DFT results

formula; symmetry; system; observed; functional; remark; result
monoclinic WSi2O7; C2; -; -; r2SCAN+rVV10; -; formation energy -2.74 eV per atom
monoclinic Ir2WO7; P2_1/c; -; -; r2SCAN+rVV10; -; volume 10.9 Å³ per atom
triclinic Al3NTe3; P1; -; -; r2SCAN+rVV10; -; formation energy -0.76 eV per atom
Rh2Al2Bi; P-3m1; -; -; r2SCAN+rVV10; -; volume 17.6 Å³ per atom
orthorhombic SrLa2MnO6; Pmmn; -; -; r2SCAN+U; -; density 6.34 g/cm³
NaHgAs; Pnma; (102) surface; -; r2SCAN; -; surface energy 0.37 J/m²
CsFeO2; C2; -; CsFeO2 (Pbca): ordered moment 3.9 μB (for Fe, neutron powder diffraction); r2SCAN+U; -; "largest atomic moment 3.74 μB; magnetisation 0.00 T; lead of parallel spins over the best other order -205.6 meV per magnetic atom"
tetragonal PtGa2SiS6; P-4; -; -; r2SCAN+rVV10; -; theoretical band gap 1.45 eV
triclinic ReSi18N30H11; P1; start: r²SCAN; -; GW (G0W0@r2SCAN); -; theoretical band gap 2.66 eV
monoclinic Ag3CuTeS; P2_1; (100) surface plane; -; r2SCAN+rVV10; perhaps lowered by a distortion; surface energy 0.49 J/m²
orthorhombic Fe2Ru3RhSn2; Amm2; -; -; r2SCAN; -; formation energy 0.04 eV per atom
monoclinic ZnTi2GeS6; Pm; -; -; r2SCAN+rVV10; -; volume 20.1 Å³ per atom
rhombohedral MgSnN2 (magnesium tin nitride); R-3m; -; MgSnN2 (alloy, Fm-3m): band gap 2.3 eV; HSE06; -; theoretical least direct gap 3.36 eV
trigonal MgAlSb; P3m1; -; -; r2SCAN+rVV10; -; volume 24.5 Å³ per atom
monoclinic RbN; C2/m; -; -; r2SCAN; -; "density 2.21 g/cm³; energy above competing phases 13 meV/atom; cohesive energy 2.90 eV/atom; states at Fermi level 0.52 per eV per atom"
monoclinic Zn4InP5; Pm; spin polarisation off; -; r2SCAN+rVV10; -; volume 19.8 Å³ per atom
Ga2RuO5; C2/m; -; -; r2SCAN; -; theoretical band gap 0.41 eV
triclinic Ca9Nb7O24; P-1; -; -; r2SCAN; -; "largest atomic moment 0.32 μB; magnetisation 0.02 T; size of the spin polarisation at Fermi level 41 %"
orthorhombic KCuS; Pnma; -; -; r2SCAN+rVV10; -; magnetic moment 0.00 μB per atom
triclinic Cu2TiO4; P-1; -; -; r2SCAN; -; volume 11.7 Å³ per atom
tetragonal Mn9Cu3Ga4; P4/mmm; -; -; r2SCAN; -; bulk modulus 100 GPa
NbTe2; P63/mmc; -; -; r2SCAN+rVV10; -; "shear modulus 22 GPa; Young's modulus 54 GPa"
trigonal HfZr3Re6Zn2; P3m1; -; -; r2SCAN; -; "shear modulus 69 GPa; Young's modulus 186 GPa"
orthorhombic MnNi4Al6; Immm; -; -; PBEsol; -; formation energy -0.51 eV per atom